Computed values

compound & space group & system & measured & method & remark & result \\
\hline
TiMo2 & Fd-3m & Mn substituting for Mo, 1 in 16 & - & DFT (PBEsol) & - & N(E) within ~0.4 eV of E$_{F}$ 0.724 states/eV per atom \\
LuInO3 & Pnma & (100) surface, 11.4 Å film & - & HISS+SOC & - & calculated direct gap E$_{g}$,dir 4.011 eV \\
Sr$_{2}$AuBi & - & (110)-oriented slab, about 8 Å thick, with As for the outermost Bi & - & DFT (PBEsol) & - & conduction band minimum below the vacuum level 2.82 eV \\
tetragonal V$_{7}$WMo$_{4}$Pd$_{4}$ & No. 107 & - & - & HSE06 hybrid DFT & - & ΔH$_{mix}$ relative to V$_{2}$MoPd (P4/nmm) and W$_{2}$MoPd (P4/nmm) -34.67 meV atom⁻¹ \\
monoclinic ordered In$_{0.5}$Ga$_{0.5}$P$_{0.75}$As$_{0.25}$ & No. 6 & Ge$_\text{In}$ (site 1 of 4), 1 in 8 & - & r2SCAN meta-GGA & - & substitutional energy 1.45 eV \\
La2CoNiO5 & P-1 & - & - & DFT (PBEsol) & - & N(E) within ~0.4 eV of E$_{F}$ 0.432 states/eV per atom; electron spin polarization in an energy window around E$_{F}$ -55.01 %; maximum local spin moment 1.317 Bohr magnetons \\
MgVGaO4 (magnesium vanadium gallium oxide) & No. 74 & - & - & r2SCAN meta-GGA & - & electron spin polarization in an energy window around E$_{F}$ 99.99 %; maximum local spin moment 1.633 Bohr magnetons \\
Co2Al5 & P63/mmc & Cu substituting for Co (6-fold site), 1 in 8 & - & r2SCAN meta-GGA & - & cell length a 7.664 Å; c 7.484 Å; mean distance between the dopant and its 6 nearest neighbours 2.374 Å; relative change in volume per atom 0.853 % \\
ZrO2 & C2/m & (010) surface, 7.4 Å film & ZrO2 (phase not stated): band gap 5.8 eV (gate oxide) & HSE06 hybrid DFT & - & calculated energy band gap 5.12 eV \\
tetragonal MgCo$_{5}$Ga$_{4}$(101) & No. 123 & 11.2 Å film & - & r2SCAN meta-GGA & doubtful & work function φ 4.02 eV \\
monoclinic NbPt$_{3}$ & No. 11 & - & b = 5.537 Å (on the paper's own axes) & r2SCAN meta-GGA & - & cell length a 4.896 Å; unit cell dimension b 5.568 Å; c 9.343 Å \\
alpha-PbO2-type SnO$_{2}$ & - & Be$_\text{Sn}$, 1 in 8 & - & optPBE-vdW & - & net spin magnetic moment per cell 2 Bohr magnetons; maximum local spin moment 0.511 Bohr magnetons \\
cubic Ca$_{2}$ScCuO$_{6}$ & No. 225 & - & - & WC & - & calculated energy band gap 0.00 eV \\
HfS3 & P21/m & Ag substituting for S (site 2 of 3), 1 in 24 & undoped HfS3 (ZrSe3 type, P21/m): optical gap 1.95 eV (diffuse reflectance spectroscopy) & rVV10 & - & calculated largest eigenvalue gap in the neighborhood of the Fermi level 0.720 eV; calculated ε(lowest unoccupied) − ε(highest occupied) 0.000 eV \\
θ-CuGa$_{2}$(001) & - & 17.3 Å film & - & WC & doubtful: it includes the strain energy of another functional's geometry & surface energy 1.06 J/m^2 \\
1T-HfTe$_{2}$ & No. 164 & Zr$_\text{Hf}$, 1 in 9 & - & rVV10 & - & N(E) within ~0.4 eV of E$_{F}$ 0.281 states/eV per atom \\
cubic Li$_{2}$CdTl(110) & No. 216 & 9.5 Å film & - & DFT (PBEsol) & - & average nearest-neighbor distance 2.845 Å; film thickness measured between the outermost atomic centers 7.853 Å; shortest nearest-neighbor distance 2.820 Å \\
rhombohedral AuCoS$_{2}$(10-10) & No. 166 & 4.8 Å film & - & DFT (PBEsol) & - & maximum local spin moment 0.819 Bohr magnetons \\
scheelite CaWO$_{4}$ & - & Au$_\text{W}$, 1 in 8 & - & HSE06 hybrid DFT & - & calculated largest eigenvalue gap in the neighborhood of the Fermi level 1.322 eV; calculated ε(lowest unoccupied) − ε(highest occupied) 0.877 eV; net spin magnetic moment per cell 3 Bohr magnetons; maximum local spin moment 0.590 Bohr magnetons \\
Sr4P2ClBr & P2/m & K substituting for Sr (next to 1 Br, 2 Cl and 3 P), 1 in 16 & - & r2SCAN+D3(BJ)-ATM & - & net spin magnetic moment per cell 1 Bohr magnetons; maximum local spin moment 0.286 Bohr magnetons \\
TiPt2Zn2 & C2/m & (001) surface, 4.4 Å film & - & DFT-LDA & doubtful: it includes the strain energy of another functional's geometry & surface energy 2.09 J/m^2 \\
BeCu2SnSe4 & I-4 & - & - & HSE06 hybrid DFT & - & calculated largest eigenvalue gap in the neighborhood of the Fermi level 1.216 eV; calculated ε(lowest unoccupied) − ε(highest occupied) 1.216 eV \\
K2IrF6 & P-3m1 & Cs substituting for K, 1 in 6 & - & r2SCAN meta-GGA & - & net spin magnetic moment per cell 3 Bohr magnetons; maximum local spin moment 0.600 Bohr magnetons \\
CaYIr & - & (110)-oriented slab, about 7 Å thick, with La for the outermost Ca & - & DFT-LDA & - & work function φ 3.41 eV \\